DFT results

formula	space group	case	method	remark	result	observed
X1-lanthanum monosilicate	-	-	DFT-HSE06	-	a 9.284 Å; b lattice parameter 7.685 Å; length of lattice vector c 6.977 Å	a = 9.332, b = 7.509, c = 7.033 Å (monoclinic X1, 298 K, P21/c setting, powder XRD, on the paper's own axes)
Zr3PdNi3P4	Pm	-	DFT-r2SCAN	-	a 6.376 Å; b lattice parameter 3.744 Å; length of lattice vector c 7.025 Å; crystallographic density D_x 6.740 g cm⁻³; average nearest-neighbour interatomic distance 2.398 Å; β (conventional cell) 92.34 degrees	-
NbBiMnO5	P1	Cd(Bi) defect, 1 out of 4	DFT-HSE06	doubtful: the cells may differ in a second way, such as a distortion that only some of them made, so their differences needn't come from the stated change	a 5.367 Å; b lattice parameter 7.356 Å; length of lattice vector c 7.238 Å; ΔV_atom/V_atom 0.487 %	-
Cd5Zn3S8	P3m1	Ag substituting for Cd (site 2 of 5), 1 in 15	DFT-r2SCAN	-	a 3.995 Å; length of lattice vector c 26.65 Å; average of the 4 shortest interatomic distances from the doping site 2.486 Å; ΔV_atom/V_atom -0.526 %	-
TiHf7C8	C2/m	-	DFT-r2SCAN	-	a 11.29 Å; b lattice parameter 6.517 Å; length of lattice vector c 5.642 Å; β (conventional cell) 109.5 degrees	-
Ir4MnY2Si3	P-4m2	Zr(Y) defect, 1 out of 8	DFT-r2SCAN	not the ground state	a 4.050 Å; length of lattice vector c 10.19 Å; average of the 16 shortest interatomic distances from the doping site 3.149 Å; ΔV_atom/V_atom -0.696 %	-
Fe2GeSi	P4/mmm	-	DFT-r2SCAN	-	a 2.788 Å; length of lattice vector c 5.608 Å	-
Hg2SiTe4	I-4	-	DFT-r2SCAN	-	a 6.138 Å; length of lattice vector c 12.27 Å	a = 6.047, c = 12.012 Å (293 K, powder X-ray diffraction)